| formula | symmetry | theory | bulk modulus B [GPa] | experiment |
|---|---|---|---|---|
| SrIrCoB2 | I-4m2 | PET-OMat-S (machine-learned potential) | 100 | - |
| rhombohedral Cs$_3$Rb$_2$CuBi$_2$ | R-3m, #166 | HSE06 | 13 | - |
| monoclinic Sc$_4$SbTeSeS | P2/m, #10 | HSE06 | 82 | - |
| orthorhombic MoPt$_6$Ni$_5$ | Immm, #71 | PET-OMat-S (machine-learned potential) | 221 | - |
| rhombohedral K$_3$Ag$_3$As$_2$ | R-3m, #166 | r2SCAN | 27 | - |
| triclinic Au$_2$GeBi$_2$ | P-1, #2 | PBEsol | 67 | - |
| monoclinic Ti$_2$Fe$_3$Pt$_4$ | C2/m, #12 | EAM (force field) | 211 | - |
| tetragonal double perovskite barium yttrium tantalate | - | PBEsol | 146 | Ba2YTaO6 (Fm-3m): bulk modulus 157 GPa (powder, synchrotron X-ray diffraction in a diamond anvil cell) |
| ZrTi3Nb3 | P21/m | PBEsol | 129 | - |
| tetragonal Ba$_2$Ag | I4/mmm, #139 | MACE-MPA-0 (machine-learned potential) | 15 | - |
| tetragonal Mg$_2$TaPt$_3$ | P4/mmm, #123 | MACE-MPA-0 (machine-learned potential) | 150 | - |
| monoclinic ordered Mg$_{0.25}$Zn$_{0.75}$Se$_{0.5}$Te$_{0.5}$ | Cm, #8 | PBEsol | 51 | - |
| triclinic ordered Sn$_{0.25}$Ge$_{0.75}$S$_{0.25}$Te$_{0.5}$Se$_{0.25}$ | P1, #1 | r2SCAN | 32 | - |
| cubic Ag$_3$AuIn$_4$Sn$_4$ | P-43m, #215 | MACE-MPA-0 (machine-learned potential) | 51 | - |
| double perovskite La$_2$ZnPtO$_6$ | - | PBEsol | 165 | - |
| monoclinic Sc$_3$NO$_3$ | P2$_1$/m, #11 | MACE-MPA-0 (machine-learned potential) | 160 | - |
| orthorhombic Ti$_2$WNi | Cmmm, #65 | EAM (force field) | 163 | - |
| tetragonal Pt$_3$Ni$_4$Al$_7$ | P4/mmm, #123 | PBEsol | 184 | - |
| tetragonal MgNi$_2$Al | P4/mmm, #123 | MACE-MPA-0 (machine-learned potential) | 112 | - |
| tetragonal Ta$_5$Mo$_3$ | P4/mmm, #123 | PBEsol | 235 | - |
| monoclinic SnSiGe$_2$C | Cm, #8 | PET-OMAD-S (machine-learned potential) | 88 | - |
| monoclinic Cd$_2$SnPbAs$_2$Sb$_2$ | C2, #5 | PET-MAD-S 1.6 (machine-learned potential) | 46 | - |
| Ag3AuAl4O8 | Imm2 | SevenNet-l3i5 (machine-learned potential) | 157 | - |
| tetragonal Ba$_2$SeH$_2$ | I4/mmm, #139 | r2SCAN | 36 | - |